orthorhombic FeSi2, +3% biaxial strain in the (100) plane, other dimensions held
functional: hybrid DFT (HSE06)
avg. NN distance rNN: 2.345 Å
d_min(Si–first shell): 2.343 Å
longest Si bond length in the first coordination shell: 2.653 Å

MoZr2Se3Te3 [P3m1]
functional: r²SCAN+rVV10
average DOS within approximately ±0.2 eV of the Fermi level: 0.284 states/eV per atom

ordered Cd0.5Zn0.5S0.5Se0.5 [P63mc]
functional: hybrid DFT (HSE06)
calculated band gap: 2.24 eV
experimental value: Cd0.5Zn0.5S0.5Se0.5 (wurtzite, P63mc): band gap = 2.43 eV (film, 300 K, optical transmission)

La3Y3P2As4 [C2]
functional: DFT-PBEsol
average volume per atom: 25.5 A^3/atom

Au3NbS3Se [R3m]
functional: hybrid DFT (HSE06)
average volume per atom: 26.6 A^3/atom

MnCoPd2 [C2/m]
functional: PET-OMat-S (machine-learned potential)
shear modulus (VRH average): 58.98 GPa
VRH-averaged elastic modulus E: 155.0 GPa
Poisson's ratio (Voigt–Reuss–Hill average): 0.314
longitudinal wave speed cL in a polycrystal: 4.750 km s⁻¹
polycrystalline transverse sound velocity: 2.472 km s⁻¹
elastic-constant Debye temperature TD: 341.3 K

Ta2O5 [C2/m], at 3 GPa
functional: TPSSh
calculated band gap: 3.05 eV
experimental value: Ta2O5 (phase not stated) at ambient pressure: band gap = 4.2 eV (300 K)

HfMo6P4 [P-6m2]
functional: DFT (r2SCAN)
average volume per atom: 14.7 A^3/atom